| crystal | space group | method | remark | result | experiment |
|---|---|---|---|---|---|
| fresnoite-type Rb2V3O8 | - | r2SCAN+U | the magnetic order is undecided | largest atomic moment 0.63 μB; magnetisation 0.05 T; lead of parallel spins over the best other order 0.0 meV per magnetic atom | - |
| CaPbAlTaO6 | R3 | r²SCAN | - | volume 11.6 Å³ per atom | - |
| Na8Bi7SbO24 | R3 | HSE06 | - | calculated band gap 2.84 eV | - |
| La4Ti3O12 | P-3 | HSE06 | - | calculated least direct gap 4.50 eV | La4Ti3O12 (R-3): band gap = 3.9 eV (powder, diffuse reflectance) |